DFT results

MoWTe2Se2 (Pm, #6); PET-OMAD-S+D3(BJ) (machine-learned potential); shear modulus (VRH average): 46.40 GPa; isotropic Young's modulus in the Voigt–Reuss–Hill (VRH) scheme: 113.8 GPa; maximum phonon frequency at Γ (simulation cell): 323.2 1/cm; VRH Poisson's ratio: 0.226
Al4Co (R-3m, #166); MEAM (force field); shear modulus (VRH average): 40.82 GPa; isotropic Young's modulus in the Voigt–Reuss–Hill (VRH) scheme: 108.4 GPa; C11: 174.2 GPa; C12: 93.20 GPa; C13: 76.52 GPa; C33: 125.6 GPa
B1 CdO; r2SCAN meta-GGA; shear modulus (VRH average): 53.28 GPa; isotropic Young's modulus in the Voigt–Reuss–Hill (VRH) scheme: 142.8 GPa; C11: 222.3 GPa; C12: 112.7 GPa; C44: 52.30 GPa; VRH Poisson's ratio: 0.341
PbSnPCl (P2/m, #10); DFT (PBE) (remark: doubtful); shear modulus (VRH average): 19.91 GPa; isotropic Young's modulus in the Voigt–Reuss–Hill (VRH) scheme: 51.42 GPa; VRH Poisson's ratio: 0.291; polycrystalline P-wave velocity: 3.388 km s⁻¹; polycrystalline shear wave velocity: 1.839 km s⁻¹; Debye temperature from elastic wave velocities: 202.0 K
CoFe2Mn (Imm2, #44); PET-OMat-S (machine-learned potential); shear modulus (VRH average): 83.25 GPa; isotropic Young's modulus in the Voigt–Reuss–Hill (VRH) scheme: 208.5 GPa
InGa2Al2As5 (R3m); PET-OMat-S+D3(BJ) (machine-learned potential); shear modulus (VRH average): 35.19 GPa; isotropic Young's modulus in the Voigt–Reuss–Hill (VRH) scheme: 89.52 GPa; C11: 117.2 GPa; C12: 41.51 GPa; C13: 34.70 GPa; C33: 132.8 GPa
α-quartz GeO2 (P3121, #152); r2SCAN meta-GGA; shear modulus (VRH average): 27.24 GPa; isotropic Young's modulus in the Voigt–Reuss–Hill (VRH) scheme: 67.03 GPa; C11: 62.35 GPa; C12: 23.80 GPa; C13: 25.27 GPa; C33: 111.4 GPa; vs experiment: C11 64 GPa (single crystal, Brillouin scattering), C12 22 GPa (single crystal, Brillouin scattering), C13 32 GPa (single crystal, Brillouin scattering), C33 118.8 GPa (single crystal, Brillouin scattering); GeO2 (amorphous, vitreous): shear modulus 18.1 GPa (298 K), Young's modulus 43.3 GPa (298 K)
PbSnMg4O8 (F-43m, #216); DFT-LDA; shear modulus (VRH average): 72.69 GPa; isotropic Young's modulus in the Voigt–Reuss–Hill (VRH) scheme: 188.0 GPa; maximum phonon frequency at Γ (simulation cell): 680.6 1/cm; excess enthalpy over a mechanical mixture of Fd-3m Mg2PbO4 and Fd-3m Mg2SnO4: 2.473 meV atom⁻¹; VRH Poisson's ratio: 0.293; polycrystalline P-wave velocity: 6.536 km s⁻¹
Ti2W3SiC6 (P-62m, #189); MACE-MPA-0 (machine-learned potential); shear modulus (VRH average): 31.07 GPa; isotropic Young's modulus in the Voigt–Reuss–Hill (VRH) scheme: 88.96 GPa; maximum phonon frequency at Γ (simulation cell): 577.8 1/cm; VRH Poisson's ratio: 0.431
WSiC2 (R3m, #160); PET-OMat-S (machine-learned potential); shear modulus (VRH average): 79.50 GPa; isotropic Young's modulus in the Voigt–Reuss–Hill (VRH) scheme: 212.4 GPa; C11: 336.6 GPa; C12: 166.4 GPa; C13: 121.3 GPa; C33: 460.8 GPa
Sn3GeTe4 (Pm-3m); PET-MAD-S 1.6 (machine-learned potential); shear modulus (VRH average): 21.70 GPa; isotropic Young's modulus in the Voigt–Reuss–Hill (VRH) scheme: 54.89 GPa
CdPbTe2 (R-3m, #166); PET-OMat-S (machine-learned potential); shear modulus (VRH average): 14.93 GPa; isotropic Young's modulus in the Voigt–Reuss–Hill (VRH) scheme: 39.90 GPa; C11: 58.90 GPa; C12: 30.92 GPa; C13: 31.54 GPa; C33: 60.11 GPa
RuWO4 (P-421m, #113); PET-OMat-S (machine-learned potential); shear modulus (VRH average): 101.8 GPa; isotropic Young's modulus in the Voigt–Reuss–Hill (VRH) scheme: 266.8 GPa; C11: 325.0 GPa; C12: 225.3 GPa; C13: 167.6 GPa; C33: 342.2 GPa
BiTaNbGe2Sb (Imm2); PET-OMat-S (machine-learned potential); shear modulus (VRH average): 68.41 GPa; isotropic Young's modulus in the Voigt–Reuss–Hill (VRH) scheme: 172.1 GPa; maximum phonon frequency at Γ (simulation cell): 238.8 1/cm; excess enthalpy over a mechanical mixture of P4mm BiNb2Ge2Sb and P4mm BiTa2Ge2Sb: -0.967 meV atom⁻¹; VRH Poisson's ratio: 0.258; polycrystalline P-wave velocity: 4.511 km s⁻¹
Al6PSb4As (Pm); PET-OMat-S (machine-learned potential); shear modulus (VRH average): 30.95 GPa; isotropic Young's modulus in the Voigt–Reuss–Hill (VRH) scheme: 78.22 GPa; maximum phonon frequency at Γ (simulation cell): 384.2 1/cm; excess enthalpy over a mechanical mixture of Pm Al6PAs5 and Pm Al6PSb5: 13.87 meV atom⁻¹; VRH Poisson's ratio: 0.264; Vickers hardness (empirical model): 4.673 GPa
GaAlIn3Sc3N8 (Cm, #8); PET-OMAD-S (machine-learned potential); shear modulus (VRH average): 109.3 GPa; isotropic Young's modulus in the Voigt–Reuss–Hill (VRH) scheme: 277.0 GPa; maximum phonon frequency at Γ (simulation cell): 637.8 1/cm; VRH Poisson's ratio: 0.267; polycrystalline P-wave velocity: 7.317 km s⁻¹; polycrystalline shear wave velocity: 4.123 km s⁻¹
TiZrSi2 (Pmn21, #31); PET-MAD-S 1.6 (machine-learned potential); shear modulus (VRH average): 90.72 GPa; isotropic Young's modulus in the Voigt–Reuss–Hill (VRH) scheme: 221.4 GPa
Si3Ge (P-4m2, #115); Tersoff (force field); shear modulus (VRH average): 54.25 GPa; isotropic Young's modulus in the Voigt–Reuss–Hill (VRH) scheme: 136.0 GPa; mixing energy relative to Si and Ge in the Fd-3m structure: 5.782 meV atom⁻¹; VRH Poisson's ratio: 0.253; polycrystalline P-wave velocity: 7.215 km s⁻¹; polycrystalline shear wave velocity: 4.146 km s⁻¹
TaRb3O8 (I-42m, #121); r2SCAN meta-GGA; shear modulus (VRH average): 15.72 GPa; isotropic Young's modulus in the Voigt–Reuss–Hill (VRH) scheme: 40.90 GPa; C11: 77.91 GPa; C12: 25.37 GPa; C13: 15.87 GPa; C33: 48.82 GPa
Zr2GeSi3N8 (R3m, #160); DFT (PBEsol); shear modulus (VRH average): 91.55 GPa; isotropic Young's modulus in the Voigt–Reuss–Hill (VRH) scheme: 240.0 GPa; C11: 370.3 GPa; C12: 177.7 GPa; C13: 133.4 GPa; C33: 296.6 GPa
In2Ga6P6SbAs (P1); MACE-MPA-0 (machine-learned potential); shear modulus (VRH average): 35.18 GPa; isotropic Young's modulus in the Voigt–Reuss–Hill (VRH) scheme: 90.36 GPa; maximum phonon frequency at Γ (simulation cell): 346.5 1/cm; excess enthalpy over a mechanical mixture of P1 InGa3P3As and P1 InGa3P3Sb: 2.170 meV atom⁻¹; VRH Poisson's ratio: 0.284; Vickers hardness (empirical model): 5.313 GPa
In5P3As2 (I-4m2, #119); DFT (PBEsol); shear modulus (VRH average): 29.82 GPa; isotropic Young's modulus in the Voigt–Reuss–Hill (VRH) scheme: 77.08 GPa; C11: 108.7 GPa; C12: 28.32 GPa; C13: 49.00 GPa
zinc-blende GaAs (F-43m); GFN1-xTB (tight binding); shear modulus (VRH average): 26.64 GPa; isotropic Young's modulus in the Voigt–Reuss–Hill (VRH) scheme: 69.07 GPa; C11: 82.56 GPa; C12: 43.42 GPa; C44: 32.76 GPa; VRH Poisson's ratio: 0.296; vs experiment: shear modulus 46.6 GPa, Young's modulus 116 GPa, C11 118.8 GPa (zinc blende), C12 53.7 GPa (single crystal, 298 K), C44 59 GPa (cubic, single crystal, 298 K, adiabatic), Poisson's ratio 0.24
Ni3CoFe2 (C2, #5); PET-OMat-S (machine-learned potential); shear modulus (VRH average): 77.74 GPa; isotropic Young's modulus in the Voigt–Reuss–Hill (VRH) scheme: 204.7 GPa
Sr4H4Br3Cl (I4mm, #107); PET-OMat-S (machine-learned potential); shear modulus (VRH average): 18.75 GPa; isotropic Young's modulus in the Voigt–Reuss–Hill (VRH) scheme: 46.57 GPa; maximum phonon frequency at Γ (simulation cell): 942.0 1/cm; excess enthalpy over a mechanical mixture of P4/nmm SrHBr and P4/nmm SrHCl: 4.092 meV atom⁻¹; VRH Poisson's ratio: 0.242; polycrystalline P-wave velocity: 3.716 km s⁻¹
CdHgSSe (P3m1); Stillinger-Weber (force field); shear modulus (VRH average): 27.85 GPa; isotropic Young's modulus in the Voigt–Reuss–Hill (VRH) scheme: 72.25 GPa; C11: 99.77 GPa; C12: 42.68 GPa; C13: 36.99 GPa; C33: 101.1 GPa
zinc-blende InP (F-43m, #216); WC; shear modulus (VRH average): 31.75 GPa; isotropic Young's modulus in the Voigt–Reuss–Hill (VRH) scheme: 82.15 GPa; C11: 93.63 GPa; C12: 52.71 GPa; C44: 42.63 GPa; VRH Poisson's ratio: 0.294; vs experiment: shear modulus 34.3 GPa (isotropic average of measured elastic constants), Young's modulus 89 GPa, C11 102.2 GPa (single crystal, 298 K), C12 57.6 GPa (single crystal, 298 K), C44 46 GPa (cubic ZnS structure), Poisson's ratio 0.36
TiMg2GeO6 (R3, #146); rigid-ion Morse (force field); shear modulus (VRH average): 84.60 GPa; isotropic Young's modulus in the Voigt–Reuss–Hill (VRH) scheme: 218.7 GPa; maximum phonon frequency at Γ (simulation cell): 830.8 1/cm; excess enthalpy over a mechanical mixture of R-3 MgGeO3 and R-3 MgTiO3: 3.220 meV atom⁻¹; VRH Poisson's ratio: 0.292; polycrystalline P-wave velocity: 8.190 km s⁻¹
AlMn2InGe2 (P4mm, #99); PET-OMat-S (machine-learned potential); shear modulus (VRH average): 50.24 GPa; isotropic Young's modulus in the Voigt–Reuss–Hill (VRH) scheme: 126.5 GPa; C11: 133.0 GPa; C12: 77.68 GPa; C13: 42.24 GPa; C33: 199.8 GPa
MgGeO3 (C2/m, #12); rigid-ion Morse (force field); shear modulus (VRH average): 66.72 GPa; isotropic Young's modulus in the Voigt–Reuss–Hill (VRH) scheme: 169.7 GPa
Pb2SeS (P4/mmm); r2SCAN meta-GGA; shear modulus (VRH average): 31.08 GPa; isotropic Young's modulus in the Voigt–Reuss–Hill (VRH) scheme: 78.77 GPa; VRH Poisson's ratio: 0.267; polycrystalline P-wave velocity: 3.538 km s⁻¹; polycrystalline shear wave velocity: 1.995 km s⁻¹; Debye temperature from elastic wave velocities: 217.8 K
AlGa3In3YN8 (Pm, #6); PET-MAD-S 1.6+D3(BJ) (machine-learned potential); shear modulus (VRH average): 65.37 GPa; isotropic Young's modulus in the Voigt–Reuss–Hill (VRH) scheme: 172.3 GPa; maximum phonon frequency at Γ (simulation cell): 789.6 1/cm; excess enthalpy over a mechanical mixture of Pm In4Ga3AlN8 and Pm Y4Ga3AlN8: 6.490 meV atom⁻¹; VRH Poisson's ratio: 0.318; polycrystalline P-wave velocity: 6.374 km s⁻¹